VO2 (P21/c): calculated and measured properties

Curie-Weiss temperature: calculated: r2SCAN+U fit to orders 181 K | experiment: -720 K
Formation energy: calculated: SCAN -2.649 eV/atom; r²SCAN -2.607 eV/atom; r2SCAN+rVV10 -2.646 eV/atom; GGA-PBEsol -2.393 eV/atom; r2SCANh -2.692 eV/atom; r2SCAN+U -2.448 eV/atom; HSE -2.587 eV/atom; GGA-PBE -2.274 eV/atom | experiment: -344 kcal/mol for V2O4, or -2.49 eV/atom (formation enthalpy, 298 K); -341.1 kcal/mol for V2O4, or -2.465 eV/atom (formation enthalpy, α, 298 K); -713.8 kJ/mol, or -2.466 eV/atom (formation enthalpy, monoclinic, 298 K); -717.6 kJ/mol, or -2.479 eV/atom (formation enthalpy, 298.15 K)
Debye temperature: calculated: GGA-PBE 704.3 K; PET-OMat-S (machine-learned potential) 708.4 K | experiment: 700 K (calorimetric, from heat capacity at 50-100 K, vacuum adiabatic calorimetry)
Density: calculated: GGA-PBEsol 5.099 g/cm³; r2SCAN+U 4.16 g/cm³; HSE 4.19 g/cm³; SCAN 4.2 g/cm³; r2SCANh 4.2 g/cm³; r2SCAN+rVV10 4.22 g/cm³; GGA-PBE 4.899 g/cm³; r²SCAN 4.18 g/cm³ | experiment: 4.65 g/cm³ (monoclinic, X-ray density); 4.68 g/cm³; 4.654 g/cm³
Volume: calculated: r2SCAN+rVV10 10.87 Å³/atom; GGA-PBEsol 9.004 Å³/atom; GGA-PBE 9.372 Å³/atom; r2SCANh 10.92 Å³/atom; MACE-MPA-0 (machine-learned potential) 9.706 Å³/atom; PET-OMat-S (machine-learned potential) 9.69 Å³/atom; LDA 8.763 Å³/atom; SCAN 10.93 Å³/atom; HSE 10.96 Å³/atom; r²SCAN 10.98 Å³/atom; r2SCAN+U 11.04 Å³/atom; r2SCAN+D3(BJ)-ATM 9.081 Å³/atom | experiment: 9.84 Å³/atom (diffraction); 9.79 Å³/atom (diffraction)